Simulation summary

Crystal, Symmetry, System, Functional, Remark, Theoretical band gap [eV], measured
half-Heusler ScNiSb, F-43m, -, HSE06, -, 0.40, band gap = 0.38 eV (Arrhenius fit of resistivity)
AgCuSn, "I4/mmm, #139", -, LDA, -, 0.00, -
WHfS4, "P-6m2, #187", "+1.6% biaxial strain in the (0001) plane, other dimensions held", HSE06, "doubtful: the step to a band edge, which was taken from another method's bands, may not hold here", 0.00, -
Nb2Mo2CO3, P3m1, -, rev-vdW-DF2, -, 0.00, -
ordered Sn0.1Si0.4Ge0.5, "R3m, #160", -2.25% biaxial strain in the (0001) plane, GFN1-xTB (tight binding), -, 0.00, -
Ge2Bi2Te5, "Cm, #8", -, GLLB-SC, -, 0.70, -
TiNb4VN6, "P3m1, #156", -, PBE, -, 0.00, -
La2ZnZrO6, R-3, -, r²SCAN, -, 4.32, -